DFT results

In2Ga4SeS5, neutral V_Ga (site 3 of 4) in a sheet, 36-atom cell by LDA → calculated maximum gap around the Fermi energy 0.996 eV, calculated E_LUMO − E_HOMO 0.000 eV
Al3AsSb2 in No. 44, neutral Sb_As, 30-atom cell by PBE → calculated maximum gap around the Fermi energy 1.045 eV, calculated E_LUMO − E_HOMO 1.045 eV
AsSbS3 in No. 12 by HSE06 → calculated maximum gap around the Fermi energy 1.452 eV, calculated E_LUMO − E_HOMO 1.452 eV; vs measured: AsSbS3 (amorphous): optical gap = 1.93 eV (film, 298 K, indirect allowed Tauc fit, as-prepared, optical transmission)
Zn3InGaO6 in R3m, neutral Zn vacancy (site 2 of 3), 33-atom cell by PBE (remark: doubtful: the moment doesn't fit the electron count, so bands are partly filled on this k-mesh) → calculated maximum gap around the Fermi energy 1.317 eV, calculated E_LUMO − E_HOMO 0.000 eV; vs measured: Zn3InGaO6 (amorphous): optical gap = 2.95 eV (298 K, nominal target composition, film Zn content differs, Tauc plot)
LiCaP in No. 157 by HSE06@PBE → calculated maximum gap around the Fermi energy 2.343 eV, calculated E_LUMO − E_HOMO 2.343 eV
ordered Mg0.875Zn0.125S in No. 65, neutral V_S (site 2 of 3), 32-atom cell by PBE → calculated maximum gap around the Fermi energy 1.677 eV, calculated E_LUMO − E_HOMO 1.677 eV
alpha-silicon nitride, C_N (site 2 of 4), 1 in 16 by PBE+D3 → calculated maximum gap around the Fermi energy 2.976 eV, calculated E_LUMO − E_HOMO 0.000 eV; vs measured: undoped Si3N4 (P31c): optical gap = 5.6 eV (powder, diffuse reflectance edge)
ordered LiCl0.5Br0.5 in No. 123, Mg_Li (next to 2 Br and 4 Cl), 1 in 16 by PBE → calculated maximum gap around the Fermi energy 4.229 eV, calculated E_LUMO − E_HOMO 0.016 eV
ordered Na0.5K0.5Cl in No. 166, neutral O_i, 28-atom cell by HSE06@PBE → calculated maximum gap around the Fermi energy 5.319 eV, calculated E_LUMO − E_HOMO 5.319 eV
Na2CdSiO4 in No. 20 by r2SCAN → calculated maximum gap around the Fermi energy 2.998 eV, calculated E_LUMO − E_HOMO 2.998 eV
rutile hafnium oxide, neutral V_O, 24-atom cell by PBE0@PBE → calculated maximum gap around the Fermi energy 3.328 eV, calculated E_LUMO − E_HOMO 2.805 eV; vs measured: undoped HfO2 (phase not stated): band gap = 5.8 eV (approximate value)
TiPI in No. 156, Se_P, 1 in 9 by r2SCANh → calculated maximum gap around the Fermi energy 0.655 eV, calculated E_LUMO − E_HOMO 0.532 eV, total spin moment per cell 1 μB, maximum spin magnetic moment on a single atom 0.127 μB